formula; symmetry; case; experimental value; functional; remark; result
InS; #12; under biaxial strain of +1% in the (001) plane; unstrained InS (Pnnm): highest zone-centre phonon = 317.6 cm⁻¹ (single crystal, 300 K, Raman scattering); PBE+D3(BJ); without LO-TO splitting; ω_max(Γ) 286 cm⁻¹
Hf3ZrC4; #221; -; -; WC; -; electronic DOS in a window of about ±0.2 eV centered on the Fermi energy 0.131 states/eV per atom
rhombohedral LaAlO3; -; -; band gap = 5.6 eV (perovskite); GGA-PBE; -; theoretical direct band gap 4.114 eV
GaAs; -; 2D sheet; -; r²SCAN+D4; -; electron affinity (EA) 4.68 eV
Hf4WC5; #166; under biaxial strain of -0.5% in the (0001) plane; -; GGA-PBEsol; -; theoretical Eg 0.00 eV
MnFe5Sn2Ge2; #8; +1% axial strain in the [100] direction; -; MACE-MPA-0 (machine-learned potential); -; "energy relative to the unstrained structure 0.590 meV/atom; uniaxial stress (+ tensile, − compressive) 1.239 GPa"
ScTaO4; #115; -; -; GGA-PBEsol; -; direction-averaged hole mass mh (harmonic mean) 1.230 mₑ
paraelectric hexagonal YGaO3; -; -; -; PBE0@PBE; -; theoretical direct band gap 5.083 eV
GaAlN2; #156; -1.5% [1-100] uniaxial strain, lateral dimensions fixed; -; GGA-PBEsol; without LO-TO splitting; ω_max(Γ) 711 cm⁻¹
Mg2Co3Cu3C2; P-4m2; at 7.5 GPa; -; r2SCAN meta-GGA; -; "unit cell dimension a 3.780 Å; unit-cell parameter c 7.508 Å; density ρ 6.813 g/cm3; mean nearest-neighbour distance 2.028 Å; shortest bond length from Mg to its first coordination sphere 2.591 Å; longest Mg–neighbour distance in the first coordination sphere 2.738 Å"
MgScS2I; #119; under biaxial strain of -1.5% in the (001) plane; -; BLYP; -; theoretical Eg 2.02 eV
BaS; #225; in the PbS lattice; unstrained BaS (rock salt, Fm-3m): band gap = 3.78 eV (indirect); GGA-PBEsol; -; theoretical Eg 1.48 eV
In2SbI; P63mc; -; -; PBE+D3(BJ); -; electron effective mass 0.38 mₑ
NiTi2S2Se2; #8; -; -; PET-OMat-S (machine-learned potential); -; compression modulus 80 GPa
PbTiO3; #38; -; PbTiO3 (P4mm): density = 7.9 g/cm³ (single crystal); GGA-PBE; doubtful; density ρ 7.719 g/cm3
GaVCGe; #156; at a pressure of 1.5 GPa; -; DFT-LDA; -; "electronic DOS in a window of about ±0.2 eV centered on the Fermi energy 0.627 states/eV per atom; spin polarization near the Fermi level -20.28 %"
TaWNbP3; P3m1; -; -; DFT-LDA; -; electronic DOS in a window of about ±0.2 eV centered on the Fermi energy 0.352 states/eV per atom
IrCo3Si4; #146; under biaxial strain of -1% in the (0001) plane; -; GGA-PBE; -; mean atomic volume 11.5 Å³/atom
CdZnO2; P3m1; -0.5% biaxial strain in the (0001) plane; -; SCAN; -; mean atomic volume 13.9 Å³/atom
Rb2AuInI6; #123; -; -; PET-OMat-S (machine-learned potential); without LO-TO splitting; ω_max(Γ) 133 cm⁻¹
TaNbP2; #187; -; -; PET-OMat-S (machine-learned potential); "doubtful: it relaxed to a cell whose proportions differ from the given one's by over 8%; without LO-TO splitting"; ω_max(Γ) 373 cm⁻¹
TiGeO4; #113; under biaxial strain of -1.5% in the (001) plane; -; r2SCAN meta-GGA; -; mean atomic volume 9.7 Å³/atom
MgZnO2; P3m1; -; -; GGA-PBE; -; "unit cell dimension a 3.300 Å; unit-cell parameter c 5.208 Å; density ρ 4.114 g/cm3; mean nearest-neighbour distance 1.996 Å; shortest bond length from O to its first coordination sphere 1.985 Å; longest O–neighbour distance in the first coordination sphere 2.010 Å"
In2Ga3Al3N8; #6; Pm ordered phase, 67% dissimilar pairs; -; GGA-PBEsol; -; mean atomic volume 12.0 Å³/atom